Q: What does DFT-PBEsol give for triclinic Cd₂As₂O₇ (space group P-1)?
A: The compression modulus is 92 GPa.

Q: What does DFT-PBEsol give for Sr2GeO4 (space group Cmce) (on the lattice of Sr2SnO4)?
A: The compression modulus is 51 GPa.

Task: estimate the MACE-MPA-0 (machine-learned potential) result for AgHg2GaTe4 (space group I-4).
Answer: compression modulus 34 GPa

Task: estimate the MACE-MPA-0+D3(BJ) (machine-learned potential) result for LiO2I (space group Cmcm).
Answer: compression modulus 35 GPa

Q: What does PET-OMat-S (machine-learned potential) give for hexagonal RhCo₅ (space group P-62m)?
A: The compression modulus is 147 GPa.

Task: estimate the DFT-PBEsol result for Cu3AgAl4O8 (space group R-3m).
Answer: compression modulus 178 GPa

Q: What does PET-OMat-S (machine-learned potential) give for monoclinic Nb₂MoAl₇Co (space group Cm)?
A: The compression modulus is 135 GPa.

Task: estimate the DFT-PBEsol result for tetragonal Sn₄SSe₂Te (space group P4/mmm).
Answer: compression modulus 54 GPa

Q: What does DFT-PBEsol give for orthorhombic MnNi₅Ag₆ (space group Immm) (keeping the MnNi₅Zn₆ lattice)?
A: The compression modulus is 312 GPa.

Task: estimate the MACE-MPA-0 (machine-learned potential) result for Mg2Nb2O7 (space group C2/m).
Answer: compression modulus 99 GPa

Q: What does MACE-MPA-0 (machine-learned potential) give for orthorhombic Nb₆MoRu (space group Pmmm)?
A: The compression modulus is 232 GPa.

Task: estimate the DFT-PBEsol result for trigonal Li₇Pt₂ (space group P-31m).
Answer: compression modulus 39 GPa

Task: estimate the PET-OMat-S (machine-learned potential) result for Al3NiS6 (space group R-3).
Answer: compression modulus 61 GPa

Task: estimate the Stillinger-Weber (force field) result for Cd3Hg2Zn3S8 (space group P3m1).
Answer: compression modulus 78 GPa

Task: estimate the SevenNet-0 (machine-learned potential) result for orthorhombic NaAgSe (space group Cmme) (remark: doubtful: it relaxed to a cell whose proportions differ from the given one's by over 8%).
Answer: compression modulus 21 GPa

Q: What does PET-OMat-S (machine-learned potential) give for cubic FeIr₃ (space group Pm-3m) (keeping the UIr₃ lattice)?
A: The compression modulus is 38 GPa.

Q: What does hybrid DFT (HSE06) give for hexagonal Mg₄IrPtIn₂ (space group P-6m2)?
A: The compression modulus is 91 GPa.

Task: estimate the PET-OMat-S (machine-learned potential) result for cubic PuZn₂ (space group Fd-3m).
Answer: compression modulus 57 GPa

Q: What does PET-OMAD-S (machine-learned potential) give for Cu3AgCd2Si2Se8 (space group C2)?
A: The compression modulus is 63 GPa.

Task: estimate the MACE-MPA-0 (machine-learned potential) result for monoclinic FePd₂PtNi₄ (space group P2/m).
Answer: compression modulus 196 GPa

Q: What does DFT-PBEsol give for tetragonal MgMnSi (space group P4/nmm)?
A: The compression modulus is 103 GPa.

When NbAs (I41md) is measured, the bulk modulus is 180 GPa (tetragonal, high-pressure XRD).
Task: estimate the SevenNet-l3i5 (machine-learned potential) result for tetragonal NbAs (space group I4₁md).
Answer: compression modulus 178 GPa

Q: What does PET-OMAD-S (machine-learned potential) give for trigonal AuSnSb (space group P3m1)?
A: The compression modulus is 57 GPa.

Measurements on InAgSe2 (chalcopyrite, I-42d) find a bulk modulus of 42 GPa.
Q: What does DFT-PBEsol give for tetragonal InAgSe₂ (space group P-42₁m)?
A: The compression modulus is 55 GPa.

Task: estimate the PET-MAD-S 1.6 (machine-learned potential) result for Pt2Cd2SeTe3 (space group I4/mmm).
Answer: compression modulus 76 GPa

Q: What does r2SCAN+rVV10 give for rhombohedral Pb₃CdTe₄ (space group R-3m)?
A: The compression modulus is 48 GPa.

Q: What does PET-MAD-S 1.6 (machine-learned potential) give for tetragonal Na₂ZnSiSe₄ (space group I-42m)?
A: The compression modulus is 37 GPa.

Task: estimate the DFT (r2SCAN) result for trigonal Ti₂Ni₄ZnAl (space group P-3m1) (keeping the Hf₂Ni₄ZnAl lattice).
Answer: compression modulus 115 GPa

Task: estimate the CHGNet 0.3.0 (machine-learned potential) result for rhombohedral BaMnFeP₂O₈ (space group R3) (remark: not the ground state).
Answer: compression modulus 45 GPa

Task: estimate the SevenNet-0 (machine-learned potential) result for trigonal Co₂Al₃ (space group P-3m1).
Answer: compression modulus 131 GPa

Task: estimate the PET-OMat-S (machine-learned potential) result for Mn2HgGa (space group P4/mmm).
Answer: compression modulus 75 GPa

Q: What does DFT-PBEsol give for tetragonal V₄Fe₂NiPtSn₄ (space group I-4)?
A: The compression modulus is 162 GPa.